First-principles data

compound & space group & system & measured & theory & remark & result \\
\hline
AlIn5Ga2Te3Se5 & Pm & - & - & r²SCAN+D3(BJ) & - & mean distance from In to its 4 nearest neighbours 2.707 Å; mean distance from Al to its 4 nearest neighbours 2.611 Å \\
TaAlB4 & Pmmm & neutral Al_B (site 1 of 2), 24 atoms/cell & - & GGA-PBE & - & density of states within about 0.4 eV of the Fermi level 0.214 states/eV per atom \\
V2TaNbO8 & C222 & - & - & PET-OMat-S (machine-learned potential) & - & bulk modulus 167 GPa \\
Li2GaAlO4 & C2/m & (010) surface plane, 4.3-Å-thick slab & - & SevenNet-0 (machine-learned potential) & - & surface energy 1.73 J/m² \\
ordered Sn0.5Si0.5O2 & Cmmm & (010) surface plane, 6.4-Å-thick slab & - & r²SCAN & - & surface energy 1.23 J/m² \\
L21 MnCo2Sb & - & - & - & GGA-PBEsol & doubtful & density of states within about 0.2 eV of the Fermi level 0.527 states/eV per atom; spin polarisation near the Fermi level -15.09 % \\
CdZn3O4 & P3m1 & - & CdZn3O4 (alloy, P63mc): band gap 2.46 eV (film, near-band-edge luminescence) & r²SCAN & - & calculated widest gap near the Fermi level 0.456 eV; calculated gap between filled and empty levels 0.456 eV \\
Sr2Co2O5 & P4/mmm & N_O (site 2 of 2), 20% N doping & - & GGA-PBEsol & doubtful & density of states within about 0.4 eV of the Fermi level 0.618 states/eV per atom; spin polarisation near the Fermi level -54.64 % \\
ordered Ge0.5Si0.5O2 & Cmmm & - & - & rSCAN & doubtful: it includes the strain energy of another functional's geometry & formation energy -2.38 eV per atom \\
TiSiN2O & Cc & neutral V_Ti, vs. pure elements, 40 atoms/cell & - & SevenNet-l3i5 (machine-learned potential) & - & formation energy 11.71 eV \\
diamond (C) & - & (110) surface plane, H-terminated 3.8 Å slab & - & GGA-PBEsol & - & electron affinity 1.07 eV \\
CSi3 & P-4m2 & neutral V_C, 32-atom host supercell, Si-rich regime & - & LDA & doubtful: it includes the strain energy of another functional's geometry & formation energy 1.96 eV \\
Al4PBi2Sb & I-42m & - & - & PET-MAD-S 1.6 (machine-learned potential) & - & formation energy -0.19 eV per atom \\
Ga3PBi2 & Imm2 & (100) surface, 4.2 Å film & - & LDA & - & ionization energy 4.91 eV \\
NbWSe4 & P-6m2 & neutral V_Se (next to 3 W), vs. pure elements, 24 atoms/cell & - & rVV10 & - & formation energy 3.27 eV \\
FeSb2 & Pnnm & (010) surface, 9.6 Å film & - & WC & doubtful: it includes the strain energy of another functional's geometry & surface energy 1.26 J/m² \\
SnPtS2Se2 & Pm & - & - & r²SCAN+rVV10 & - & formation energy -0.50 eV per atom \\
ScGaAlN3 & P3m1 & - & - & rSCAN & - & formation energy -1.35 eV per atom \\
Ni2SbTe2 & P63/mmc & neutral Te vacancy, 30-atom cell, from the pure elements & - & r²SCAN+rVV10 & doubtful: it includes the strain energy of another functional's geometry & formation energy 1.93 eV \\
AlSb & - & neutral V_Sb, 32 atoms/cell & - & GGA-PBE & doubtful & net spin moment of the cell 0.333 μB; largest spin moment on one atom 0.015 μB \\
GePtS2Se2 & - & Cl_Se in a sheet, sublattice concentration 1/12 & - & r²SCAN & doubtful: it includes the strain energy of another functional's geometry & substitution energy 0.24 eV \\
TiSnS3Se & P3m1 & Sb substituting for S (site 1 of 3), under +1.6% of biaxial strain in the (0001) plane, 1 in 12 & - & PBE+D3(BJ) & - & substitution energy 1.96 eV \\
rock-salt RbF & Fm-3m & - & a = 5.64 Å (cF8), density 3.74 g/cm³ (rock-salt) & GGA-PBEsol & - & lattice constant a 5.610 Å; density 3.931 g/cm³; mean distance to the nearest neighbour 2.805 Å; mean distance from Rb to its 6 nearest neighbours 2.805 Å \\
ordered In0.75Ga0.25As & Pm & - & - & GGA-PBEsol & - & density 5.535 g/cm³; mean distance to the nearest neighbour 2.553 Å; lattice constant a 10.07 Å; lattice constant b 4.214 Å; lattice constant c 10.10 Å; β of the conventional cell 93.03 ° \\
In3Ga2As3Sb2 & Cm & neutral As_In (next to 1 As and 3 Sb), 30 atoms/cell & - & PBEsol+D3 & doubtful & net spin moment of the cell 0.216 μB; largest spin moment on one atom 0.030 μB \\
ZrTa4C5 & C2/m & - & - & GGA-PBEsol & - & lowest optical phonon at the zone centre (negative if imaginary) 99.12 cm⁻¹ \\
Mg4AlInB12 & Immm & - & - & PET-OMAD-S (machine-learned potential) & - & formation energy 0.01 eV per atom \\
R8 Si & R-3 & (10-11) surface plane, H-terminated 15.1 Å slab & - & LDA & doubtful: it includes the strain energy of another functional's geometry & surface energy relative to the bulk and H2 molecules -0.043 J/m² \\
SrAl2Si2 & P-3m1 & (11-20) surface plane, 12.5-Å-thick slab & - & WC & doubtful: the gap is so narrow that the bands may be crossed or inverted & calculated band gap 0.04 eV \\
Ni & - & (111) surface plane, 10.0-Å-thick slab & Ni (Fm-3m): mean surface energy 1.94 J/m² (at melting point, in vacuum, zero creep) & GGA-PBEsol & - & surface energy 2.31 J/m² \\
ordered Cd0.75Zn0.25Se & Cm & (010) surface plane, 8.4-Å-thick slab & - & GGA-PBEsol & - & ionization energy 5.82 eV \\
rhombohedral GeSe & R3m & - & GeSe (Pnma): volume 22.91 Å³/atom (diffraction) & GGA-PBEsol & - & volume 21.7 Å³ per atom \\